First-principles data

- KNbTe2 (space group P-6m2, #187): r²SCAN+rVV10 bulk modulus B 49 GPa
- K9HC13O(OH)8 (space group P-1): DFT (r2SCAN) density ρ 2.10 g/cc, energy relative to competing phases 44 meV per atom, atomization energy per atom 4.76 eV/atom
- CaLaPd6B (space group F-43m), (211) surface: DFT (r2SCAN) γ_surf 1.4 J/m^2
- GaRhTeO6 (space group P4_2nm, #102): DFT (r2SCAN) E_form -1.3 eV/atom
- KZr2Se3S (space group Cmcm, #63): r²SCAN+rVV10 E_form -1.6 eV/atom
- AgVWO6 (space group P-1): DD-r²SCANH with spin-orbit coupling bandgap difference (lowest direct − fundamental, DD-r2SCANH) 0.00 eV
- Li2HfSe3 (space group C2/m, #12): r²SCANh computed minimum direct band gap 2.23 eV, computed band gap with SOC 1.98 eV, density ρ 5.80 g/cc, energy relative to competing phases -38 meV per atom
- MgZnSi2N4 (space group Pc): r²SCAN+rVV10 E_form -1.2 eV/atom
- Ba8Bi3AsSe2 (space group P1): DFT (r2SCAN) clamped-ion permittivity ε∞ computed with the r2SCAN functional 8.61
- Cu2SiS3 (space group Imm2, #44): hybrid DFT (HSE06) computed VBM–CBM gap 1.2 eV; vs experiment: Cu2SiS3 (Cc): band gap = 2.56 eV (powder)
- La2BeSiO2 (space group P63/mmc): DFT (r2SCAN) density ρ 5.25 g/cc, energy relative to competing phases 69 meV per atom, atomization energy per atom 5.92 eV/atom
- Zn2(C2H8N2)(HPO3)2 (space group P2_1/c, #14): DFT (r2SCAN) E_form -1.0 eV/atom
- G-phase Hf6Pd16Si7, C interstitial: DFT (r2SCAN) binding energy of an extra carbon atom to the host lattice 1.81 eV, volume change on inserting one C atom -0.2 Å³, change in the cell's net magnetic moment due to a single carbon interstitial 0.00 μ_B
- ZnBe4Se4S (space group P2_1, #4), (10-2) face: r²SCAN+rVV10 γ_surf 0.7 J/m^2
- Co2NiSi (space group F-43m): DFT (r2SCAN) net magnetic moment μ 0.9 μB per atom
- SrMg2N2 (space group P-3m1, #164): SCAN E_form -0.9 eV/atom